[mBEEF] trigonal TiPd2O6 (P-31m): average volume per atom = 10.4 Å3/atom
[optB86b-vdW] cubic TiCo5 (F-43m), on the lattice of HfCo5 (remark: doubtful): net magnetic moment μ = 1.09 Bohr magnetons per atom
[PET-MAD-S 1.6+D3(BJ) (machine-learned potential)] zinc blende SnC (F-43m): average volume per atom = 15.9 Å3/atom
[PET-MAD-S 1.6 (machine-learned potential)] FrKGaAgCl6 (F-43m): ΔH_f = -1.61 eV atom⁻¹
[MACE-MPA-0 (machine-learned potential)] MgVF6 (Cm): highest Γ-point phonon frequency of the simulation cell = 673.6 cm^-1, energy difference ΔE with respect to the C2/m arrangement having 100% dissimilar-atom pairs = 77.04 meV atom⁻¹
[r2SCAN+D3(BJ)] monoclinic C5H5BrIN (P21/m) (remark: doubtful): hole effective mass (harmonic mean over directions) = 4.510 m_e
[GW (G0W0@r2SCAN)] rhombohedral Cd3ZnS4 (R-3m), at 8 GPa: strong-absorption edge at α = 10 × 10⁴ cm⁻¹ = 3.726 eV, reflectance at 589 nm = 23.59 %, real part of the complex refractive index at 589 nm = 2.889, extinction coefficient k at 589 nm = 0.007, real part of the complex refractive index at 193 nm = 1.898, extinction coefficient k at 193 nm = 2.520
[MS1] hexagonal TiCo6Ge6 (P6/mmm): N(E) within ~0.4 eV of E_F = 0.499 states/eV per atom
[PBEsol] Zr2PdSi2 (Immm), at 1.5 GPa: average volume per atom = 16.5 Å3/atom
[vdW-DF2] trigonal B6PBi3Sb2 (P3m1), +2.4% uniaxial strain along [1-100]: average volume per atom = 20.2 Å3/atom
[rev-vdW-DF2] hexagonal Ga4TeSe3 (P63mc), +0.5% uniaxial strain along [1-100]: mean ε_trans = -0.119 %
[HSE06] Mn5Pt4Au (P4/mmm), spins alternating (100) planes: net magnetic moment μ = 0.00 Bohr magnetons per atom
[SevenNet-l3i5 (machine-learned potential)] tetragonal SmSc2O4Cl (P4/mmm) (remark: without LO-TO splitting): top zone-centre optical mode = 575 cm^-1
[BEEF-vdW] tetragonal FePd4Ni4 (I4/mmm), +3% biaxial strain in the (110) plane, other dimensions held: N(E) within ~0.2 eV of E_F = 1.105 states/eV per atom, electron spin polarization in an energy window around E_F = -73.50 %, highest spin moment of any atom = 3.206 Bohr magnetons
[r2SCAN0] trigonal Sr5PbS6 (P-31m): calculated minimum vertical band gap = 4.445 eV
[rVV10] rhombohedral CAtN (R3m): single-crystal elastic constant C33 = 212.3 GPa, single-crystal elastic constant C44 = 3.29 GPa, Hill-averaged Poisson ratio = 0.260
[PET-OMat-S (machine-learned potential)] tetragonal BaYFe2O5 (P4/mmm) (remark: not the ground state): average volume per atom = 13.3 Å3/atom; vs expt.: volume = 12.95 Å³/atom (diffraction)
[optB88-vdW] Rb2Sc2Bi2Te (I4/mmm): average volume per atom = 38.5 Å3/atom
[r2SCAN+rVV10] hexagonal MgSnSeTe (P63mc): calculated bandgap energy = 0.93 eV
[LDA] MgLi2SiSe4 (I-42m): average volume per atom = 22.6 Å3/atom
[PBEsol+DMFT] monoclinic AuCrS2 (P2/c) (remark: not the ground state): largest persistent d-electron local moment in the paramagnet = 3.052 Bohr magnetons, largest instantaneous d-shell magnetic moment = 3.276 Bohr magnetons
[HSE06] tetragonal In4NP2As (P-4m2), Pmm2 order with 57% unlike pairs: calculated bandgap energy = 0.28 eV
[r2SCAN] hexagonal Sr2Au2PAs (P-6m2): unit-cell edge length a = 4.419 angstrom, c-axis lattice parameter = 8.518 angstrom, density ρ = 7.782 g/cm³, mean nearest-neighbor separation = 2.801 angstrom, shortest bond length from Sr to its first coordination sphere = 3.300 angstrom, distance from Sr to its farthest first-shell neighbor = 3.347 angstrom
[PET-OMat-S (machine-learned potential)] AlB2-type VB2: lowest Γ-point phonon frequency excluding acoustic modes (imaginary reported as negative) = 457.9 cm^-1